Calculated properties

cadmium zirconate [R3c] by MACE-MPA-0+D3(BJ) (machine-learned potential) → volume 13.3 Å³ per atom
Nb3Te4 [P63/m], +1.5% biaxial strain in the (0001) plane by GGA-PBE → volume 26.7 Å³ per atom; vs experiment: unstrained Nb3Te4 (P63/m): volume = 25.69 Å³/atom (diffraction)
TaSb₂VO₁₀ [Amm2], +2.25% biaxial strain in the (010) plane by PET-MAD-S 1.6 (machine-learned potential) → volume 16.4 Å³ per atom
Au2P3 [C2/m] by vdW-DF-cx → volume 18.9 Å³ per atom; vs experiment: volume = 18.77 Å³/atom (diffraction)